Computed values

crystal  space group  system  theory  calculated band gap [eV]  measured
HfZrGe2O8  I-4  ε_[110] = +1%, uniaxial  HSE06@PBE  5.83  -
wurtzite AlN  -  at the lattice parameters of GaN  PBEsol0  5.28  unstrained AlN (2H, P63mc): band gap = 6.2 eV (300 K)
MnC2O6  P21/c  (001) plane strained biaxially by +2.4%, remaining dimensions unchanged  PBE+D3(BJ)  1.68  -
Pb3Hg3S2Se4  P4mm  -  HSE06 hybrid DFT  0.00  -
cinnabar-type HgTe  -  (0001) plane strained biaxially by +2%, remaining dimensions unchanged  HSE06@PBE  1.37  unstrained HgTe (F-43m): band gap = 0 eV (a semimetal, at an unstated temperature)
Sn7ZnO8  Pmm2  -  HSE06@PBE  1.17  -
γ-CuBr  F-43m  +2% biaxial strain in the (111) plane  GW (G₀W₀@PBE)  1.18  unstrained CuBr (F-43m): band gap = 3.08 eV (direct)
Lu4InNbO10  Cc  -  HSE06 hybrid DFT  4.49  -
Pb2OF5  C2/m  at the lattice parameters of Sn2OF5  HSE06 hybrid DFT  1.83  -
PbZrO3  Amm2  (001) plane strained biaxially by +2%, remaining dimensions unchanged  HSE06@PBE  3.69  -
YPb2NbO6  P4/mmm  on the lattice of ScPb2NbO6  HSE06 hybrid DFT  2.11  -
BiNiO3  R3c  -  revPBE  0.00  BiNiO3 (triclinic distorted perovskite, P-1): band gap = 1.1 eV (powder, soft X-ray emission and absorption)